Rh2IrGa3 in P4/mmm was studied in r2SCAN, where its mean atomic volume equals 13.7 Å3/atom.
Within r2SCAN, Zr3Zn in Pmma is found to have a mean atomic volume of 20.8 Å3/atom.
Rh2Cm2O7 in Fd-3m was studied in r2SCAN, where its mean atomic volume equals 12.4 Å3/atom.
Experimentally, C9H6N12S4Zn4 (R3m) has a volume of 13.61 Å³/atom (298 K, diffraction). C9H6N12S4Zn4 in R3m was studied in r²SCAN+rVV10, where its mean atomic volume equals 13.0 Å3/atom.